Calculated properties

| formula | space group | system | lab value | method | result |
|---|---|---|---|---|---|
| orthorhombic ordered Zr₀.₅Ti₀.₅Si | Pmc2₁, No. 26 | - | - | WC | DOS near E_F (about ±0.2 eV) 0.292 states/eV per atom |
| tetragonal LaNi₂Ge₂ | I4/mmm, No. 139 | uniaxial [001] strain of +1% | unstrained LaNi2Ge2 (I4/mmm): band gap = 0 eV (a metal, no gap) | DFT (PBEsol) | calculated band-gap energy 0.00 eV |
| TaNb2P3 | P-6m2 | - | - | DFT (PBE) | Voigt–Reuss–Hill shear modulus 118.8 GPa; Hill Young's modulus E_H 295.1 GPa; elastic modulus C11 274.2 GPa; elastic modulus C12 110.0 GPa; elastic modulus C13 146.7 GPa; elastic modulus C33 401.3 GPa |
| ScInYGaN4 | P2/m | +0.8% uniaxial strain along [100] | - | PET-MAD-S 1.6 (machine-learned potential) | strain energy per atom 0.664 meV per atom; uniaxial stress (+ tensile, − compressive) 2.179 GPa |